[DFT-HSE06] Cu2AgZn in P4mm: calculated electronic band gap = 0.0 eV
[OFR2] Ti₂Pt₂Ni₂InAl in P4̄m2, +1% strain applied along the [001] axis: calculated electronic band gap = 0.0 eV
[revTPSS] PdNiAgSn in I4̄m2, lattice parameters set to PdNiCuSn values: calculated electronic band gap = 0.0 eV
[DFT-HSE06] Cd₄BeSeTe₄ in I4̄m2: calculated electronic band gap = 1.6 eV
[HISS+SOC] LaCO3F in P-62m: calculated electronic band gap = 7.8 eV
[LDA+U] Ba4CuPdO6 in C2/m: calculated electronic band gap = 0.0 eV
[DFT-r2SCAN] MnNi₂ in C2/m (remark: not the ground state): calculated electronic band gap = 0.0 eV
[DFT-PBEsol] Te3SeO8 in C2, at 8 GPa: calculated electronic band gap = 2.8 eV
[DFT-HSE06] AlAs in P4₂/mnm, -1.2% strain applied along the [110] axis: calculated electronic band gap = 2.0 eV; vs observed: unstrained AlAs (F-43m): band gap 2.2 eV (298 K)
[DFT-HSE06] chalcopyrite AgInTe₂, +1.5% strain applied along the [110] axis: calculated electronic band gap = 1.0 eV; vs observed: unstrained AgInTe2 (I-42d): band gap 0.96 eV
[HSE06+D3(BJ)] HfZrTi2S8 in P3m1, -3% uniaxial strain along [11-20], other dimensions held: calculated electronic band gap = 0.8 eV
[DFT-HSE06] La₂SSeH₂ in P3̄m1, lattice parameters set to Y₂SSeH₂ values: calculated electronic band gap = 2.9 eV
[DFT-PBEsol] MoAlB4 in Immm: calculated electronic band gap = 0.0 eV
[WC] Sr₂BeN₂ in I4/mmm: calculated electronic band gap = 0.8 eV
[DFT-PBEsol] ordered Hf₀.₅Ti₀.₅O₂ in Pmn2₁: calculated electronic band gap = 1.6 eV; vs observed: Hf0.5Ti0.5O2 (orthorhombic, Pbcn): optical gap 3.42 eV (film, annealed, indirect allowed transition, XPS Hf:Ti 0.38:0.62, optical absorption)
[HSE06+D3(BJ)] TaO₂At in Cmcm: calculated electronic band gap = 0.9 eV
[GW (G₀W₀@r2SCAN)] Ca4Mg2SbAsBi2 in Cm: calculated electronic band gap = 1.3 eV
[DFT-HSE06] CaCdF₄ in P4/mmm: calculated electronic band gap = 6.3 eV
[DFT-PBEsol] Sc₂Ni₂Zn in Immm: calculated electronic band gap = 0.0 eV
[HISS+SOC] Y₂Fe₄Si₃Ge in Amm2: calculated electronic band gap = 0.0 eV
[revTPSS] InAl₃Sb₂P₂ in P3m1: calculated electronic band gap = 0.3 eV
[LDA (VWN)] wurtzite ZnO in P63mc: calculated electronic band gap = 0.8 eV; vs observed: band gap 3.2 eV (300 K)
[PBEsol+D3] AuGaTe₂ in P1, biaxially strained by +1% in the (001) plane: calculated electronic band gap = 0.4 eV
[HSE06+D3(BJ)] Tl₂O₂ClI in Pmm2: calculated electronic band gap = 0.7 eV
[DFT-HSE06] Al₇P₃As₂Sb₂ in R3m: calculated electronic band gap = 0.8 eV
[DFT-r2SCAN] Mn₂FeNi in Pmm2, P = 4 GPa: calculated electronic band gap = 0.0 eV
[DD-RSH-CAM] CsHSe in P2₁/m: calculated electronic band gap = 5.1 eV
[DFT-HSE06] monoclinic wolframite-type CuWO₄ in P2/c (remark: not the ground state; doubtful): calculated electronic band gap = 3.1 eV; vs observed: CuWO4 (phase not stated): band gap 2.3 eV (approximate, n-type)
[DFT-HSE06] Nb₂NiAl₃ in P6₃/mmc: calculated electronic band gap = 0.0 eV
[DFT-HSE06] Cs₃LaSc₂S₆ in Cm: calculated electronic band gap = 3.1 eV
[SCAN] ZnGeP2 in P-4m2: calculated electronic band gap = 0.4 eV; vs observed: ZnGeP2 (I-42d): band gap 2.0 eV (single crystal, absorption edge and electroreflectance)
[DFT-HSE06] VFe₄AlSn₂ in R3̄m: calculated electronic band gap = 1.1 eV